Simulation summary

formula	space group	expt.	functional	V/N [Å³ per atom]
As2Se3	R-3m	As2Se3 (P21/c): volume 25.93 Å³/atom (diffraction)	PBE+D3(BJ)	22.3
cesium silver antimony chloride double perovskite	-	volume 30.32 Å³/atom (213 K, diffraction)	PET-OMAD-S+D3(BJ) (machine-learned potential)	28.4
CaSrZr2O6	Amm2, no. 38	-	MACE-MPA-0 (machine-learned potential)	14.9
CdBiO2Cl	P2_1/m, no. 11	volume 18.65 Å³/atom (293 K, diffraction)	MACE-MPA-0+D3(BJ) (machine-learned potential)	19.1